Simulation summary

Q: What does r2SCAN+D3(BJ) give for Ni2In-type CaH2 [P63/mmc] (started as Cmcm)?
A: The cell volume per atom is 11 Å³ per atom.
Experimentally, CaH2 (Pnma) has a volume of 12.23 Å³/atom (293 K, diffraction).

Q: What does MACE-MPA-0 (machine-learned potential) give for anatase titania [No. 141] (-1.5% uniaxial strain parallel to [100])?
A: The cell volume per atom is 12 Å³ per atom.
In the lab, unstrained TiO2 (I41/amd) shows a volume of 11.36 Å³/atom (diffraction).

Q: What does DFT (r2SCAN) give for rhombohedral HfZrTi2N4 [No. 160] (external pressure of 9 GPa)?
A: The cell volume per atom is 10 Å³ per atom.

Task: estimate the DFT-PBEsol result for Sr2MgNbO6 [C2/m] (+1.5% biaxial strain in the (001) plane).
Answer: cell volume per atom 13 Å³ per atom

Q: What does DFT-PBEsol give for orthorhombic Zr3AlN [No. 63] (+3% uniaxial strain parallel to [001])?
A: The cell volume per atom is 17 Å³ per atom.

Q: What does HSE06+D3(BJ) give for CS2 [P42/mnm] (at 1.5 GPa)?
A: The cell volume per atom is 23 Å³ per atom.

Task: estimate the PET-MAD-S 1.6+D3(BJ) (machine-learned potential) result for monoclinic ZrPt2Se6 [No. 12] (+2.4% isotropic strain within the (001) plane).
Answer: cell volume per atom 23 Å³ per atom

Q: What does r2SCAN+D3(BJ)-ATM give for orthorhombic La2Cu2AlGa5 [No. 38] (-2.4% uniaxial strain parallel to [001])?
A: The cell volume per atom is 19 Å³ per atom.

Task: estimate the DFT-PBEsol result for CuInF4 [P-43m] (at 4 GPa).
Answer: cell volume per atom 16 Å³ per atom

Q: What does SevenNet-0+D3(BJ) (machine-learned potential) give for tetragonal Sr2Ca2SbBiO [No. 107]?
A: The cell volume per atom is 27 Å³ per atom.

Task: estimate the DFT-PBEsol result for cubic Cs2ThI6 [No. 225].
Answer: cell volume per atom 47 Å³ per atom

Task: estimate the CHGNet 0.3.0 (machine-learned potential) result for trigonal RuCo2NiAl2 [No. 156] (external pressure of 5 GPa).
Answer: cell volume per atom 12 Å³ per atom

Q: What does DFT (r2SCAN) give for monoclinic Rh3ReAs4 [No. 6] (-1% isotropic strain within the (001) plane)?
A: The cell volume per atom is 16 Å³ per atom.

Task: estimate the SevenNet-0 (machine-learned potential) result for Al2PAs [P1].
Answer: cell volume per atom 22 Å³ per atom

Task: estimate the r2SCAN+rVV10 result for Nb4Zn3 [P6/mmm].
Answer: cell volume per atom 16 Å³ per atom

Task: estimate the PET-MAD-S 1.6 (machine-learned potential) result for tetragonal Fr2PdH4 [No. 139].
Answer: cell volume per atom 27 Å³ per atom